Calculated properties

BGaO₄Zn in R3, rhombohedral; r2SCAN; bulk modulus B0 175 GPa
GaGeSe in R3̄m, rhombohedral; r2SCAN+D4; bulk modulus B0 35 GPa
H₆MgRuSc in F4̄3m, cubic; r2SCAN; bulk modulus B0 91 GPa
MnScAsO6 in P312; r2SCAN+U; bulk modulus B0 197 GPa
Mo4RuAl6B4 in Immm; r2SCAN; bulk modulus B0 214 GPa
AlNTi₂ in P6₃/mmc, hexagonal; r2SCAN; bulk modulus B0 168 GPa [measured: bulk modulus 169 GPa (powder, synchrotron X-ray diffraction in a diamond anvil cell to about 50 GPa)]
Ga4Hf3Sn2O16 in C2/m; r2SCAN; bulk modulus B0 182 GPa
Be₆O₈Si in I4̄2m, tetragonal; r2SCAN; bulk modulus B0 195 GPa